{"formula": "Sb2 Sc1", "sg": "Pnma", "xc": "r²SCAN", "shear modulus [GPa]": 36.7, "Young's modulus [GPa]": 93.4, "Poisson ratio": 0.27, "density [g/cm³]": 6.47, "hydrostatic bulk modulus [GPa]": 68.5, "universal anisotropy index": 0.23}
{"formula": "Ca3 Pd4 Sb4", "sg": "Immm", "xc": "r²SCAN", "shear modulus [GPa]": 38.3, "Young's modulus [GPa]": 99.6, "Poisson ratio": 0.30, "density [g/cm³]": 7.04, "hydrostatic bulk modulus [GPa]": 83.3, "universal anisotropy index": 0.17}
{"formula": "Pd1 Rh1 Si2 Y1", "sg": "I-4m2", "xc": "r²SCAN", "shear modulus [GPa]": 69.4, "Young's modulus [GPa]": 180, "Poisson ratio": 0.30, "density [g/cm³]": 7.12, "hydrostatic bulk modulus [GPa]": 149, "universal anisotropy index": 0.25}
{"formula": "Al1 As1 Se1 Zn1", "sg": "R3m", "xc": "r²SCAN", "shear modulus [GPa]": 37.5, "Young's modulus [GPa]": 95.5, "Poisson ratio": 0.27, "density [g/cm³]": 4.49, "hydrostatic bulk modulus [GPa]": 69.8, "universal anisotropy index": 0.63}
{"formula": "Al16 Pd7 Zr6", "sg": "Fm-3m", "xc": "r²SCAN", "shear modulus [GPa]": 90.1, "Young's modulus [GPa]": 223, "Poisson ratio": 0.24, "density [g/cm³]": 6.05, "hydrostatic bulk modulus [GPa]": 141, "universal anisotropy index": 0.07}
{"formula": "Cu1 Hf1 Zr4", "sg": "P4/mmm", "xc": "r²SCAN", "shear modulus [GPa]": 41.4, "Young's modulus [GPa]": 109, "Poisson ratio": 0.32, "density [g/cm³]": 7.95, "hydrostatic bulk modulus [GPa]": 102, "universal anisotropy index": 0.85}
{"formula": "Ho4Rh7Ge6", "sg": "Im-3m", "xc": "r²SCAN", "shear modulus [GPa]": 86.4, "Young's modulus [GPa]": 217, "Poisson ratio": 0.26, "density [g/cm³]": 10.5, "hydrostatic bulk modulus [GPa]": 150, "universal anisotropy index": 0.08}
{"formula": "La6 P2 S3 Sb1", "sg": "C2/m", "xc": "r2SCAN+rVV10", "shear modulus [GPa]": 43.7, "Young's modulus [GPa]": 110, "Poisson ratio": 0.26, "density [g/cm³]": 5.58, "hydrostatic bulk modulus [GPa]": 76.5, "universal anisotropy index": 1.3}
{"formula": "alpha-TeO2", "sg": "P41212", "xc": "r²SCAN", "shear modulus [GPa]": 20.4, "Young's modulus [GPa]": 52.2, "Poisson ratio": 0.28, "density [g/cm³]": 5.86, "hydrostatic bulk modulus [GPa]": 39.9, "universal anisotropy index": 9.3, "lab value": "shear modulus 18.99 GPa (tetragonal, 298 K, Hill average from single-crystal constants, ultrasonic pulse), Young's modulus 45 GPa, Poisson's ratio 0.31 (tetragonal, 298 K, Hill average from single-crystal constants, ultrasonic pulse), density 6.043 g/cm³ (paratellurite, from unit cell), bulk modulus 44.4 GPa (paratellurite, powder, isothermal, diamond anvil cell XRD)"}
{"formula": "As1 La1 O1", "sg": "P2_1/m", "xc": "r²SCAN", "shear modulus [GPa]": 21.1, "Young's modulus [GPa]": 54.9, "Poisson ratio": 0.30, "density [g/cm³]": 6.14, "hydrostatic bulk modulus [GPa]": 24.6, "universal anisotropy index": 13}
{"formula": "Nb5 P4 Pd4", "sg": "I4/m", "xc": "r²SCAN", "shear modulus [GPa]": 77.8, "Young's modulus [GPa]": 207, "Poisson ratio": 0.33, "density [g/cm³]": 8.62, "hydrostatic bulk modulus [GPa]": 201, "universal anisotropy index": 0.25}
{"formula": "Au1 Sr2 Zn1", "sg": "P2_1/m", "xc": "r²SCAN", "shear modulus [GPa]": 13.3, "Young's modulus [GPa]": 35.2, "Poisson ratio": 0.32, "density [g/cm³]": 5.99, "hydrostatic bulk modulus [GPa]": 32.9, "universal anisotropy index": 0.32}
{"formula": "B24 La1 Sr3", "sg": "Cmmm", "xc": "r²SCAN", "shear modulus [GPa]": 125, "Young's modulus [GPa]": 299, "Poisson ratio": 0.19, "density [g/cm³]": 3.77, "hydrostatic bulk modulus [GPa]": 161, "universal anisotropy index": 1.2}
{"formula": "Mg2TeO5", "sg": "C2/c", "xc": "r²SCAN", "shear modulus [GPa]": 74.7, "Young's modulus [GPa]": 190, "Poisson ratio": 0.27, "density [g/cm³]": 4.80, "hydrostatic bulk modulus [GPa]": 139, "universal anisotropy index": 0.49}
{"formula": "Ga4 Ir3 La2 Ru1", "sg": "P-4m2", "xc": "r²SCAN", "shear modulus [GPa]": 33.1, "Young's modulus [GPa]": 92.0, "Poisson ratio": 0.39, "density [g/cm³]": 10.8, "hydrostatic bulk modulus [GPa]": 137, "universal anisotropy index": 0.30}
{"formula": "Ni3Sn-type Mn3Sn", "xc": "r²SCAN", "shear modulus [GPa]": 48.4, "Young's modulus [GPa]": 120, "Poisson ratio": 0.24, "density [g/cm³]": 7.13, "hydrostatic bulk modulus [GPa]": 76.3, "universal anisotropy index": 0.08, "lab value": "bulk modulus 64.5 GPa (hexagonal kagome, antiferromagnetic, single crystal, 300 K, resonant ultrasound spectroscopy)"}
{"formula": "F2 H4 N2 Sn1", "sg": "C2/m", "xc": "r2SCAN+rVV10", "shear modulus [GPa]": 17.8, "Young's modulus [GPa]": 47.2, "Poisson ratio": 0.32, "density [g/cm³]": 3.79, "hydrostatic bulk modulus [GPa]": 36.7, "universal anisotropy index": 10}
{"formula": "La6CrO12", "sg": "R-3", "xc": "r²SCAN", "shear modulus [GPa]": 49.4, "Young's modulus [GPa]": 131, "Poisson ratio": 0.33, "density [g/cm³]": 6.02, "hydrostatic bulk modulus [GPa]": 128, "universal anisotropy index": 0.05}
{"formula": "ordered Ba0.5Ca0.5Al2", "sg": "P-3m1", "xc": "r²SCAN", "shear modulus [GPa]": 33.7, "Young's modulus [GPa]": 82.5, "Poisson ratio": 0.22, "density [g/cm³]": 3.35, "hydrostatic bulk modulus [GPa]": 49.3, "universal anisotropy index": 0.17}
{"formula": "Ba2 F1 Fe1 O3", "sg": "P4/nmm", "xc": "r2SCAN+U", "shear modulus [GPa]": 42.9, "Young's modulus [GPa]": 112, "Poisson ratio": 0.30, "density [g/cm³]": 5.93, "hydrostatic bulk modulus [GPa]": 92.6, "universal anisotropy index": 0.61}
{"formula": "Ag8Zn", "sg": "I4/mmm", "xc": "r²SCAN", "shear modulus [GPa]": 28.7, "Young's modulus [GPa]": 78.9, "Poisson ratio": 0.38, "density [g/cm³]": 10.1, "hydrostatic bulk modulus [GPa]": 105, "universal anisotropy index": 1.6}
{"formula": "C2 Mo2 Ti1", "sg": "C2/c", "xc": "r²SCAN", "shear modulus [GPa]": 153, "Young's modulus [GPa]": 380, "Poisson ratio": 0.24, "density [g/cm³]": 7.49, "hydrostatic bulk modulus [GPa]": 242, "universal anisotropy index": 0.30}
{"formula": "Cr8 Fe1 Mn3 O16", "sg": "Cm", "xc": "r2SCAN+U", "shear modulus [GPa]": 70.8, "Young's modulus [GPa]": 189, "Poisson ratio": 0.33, "density [g/cm³]": 4.94, "hydrostatic bulk modulus [GPa]": 189, "universal anisotropy index": 0.51}
{"formula": "ordered Rb1.5Na0.5BeH4", "sg": "P-3m1", "xc": "r²SCAN", "shear modulus [GPa]": 14.2, "Young's modulus [GPa]": 34.8, "Poisson ratio": 0.22, "density [g/cm³]": 2.39, "hydrostatic bulk modulus [GPa]": 21.0, "universal anisotropy index": 0.36}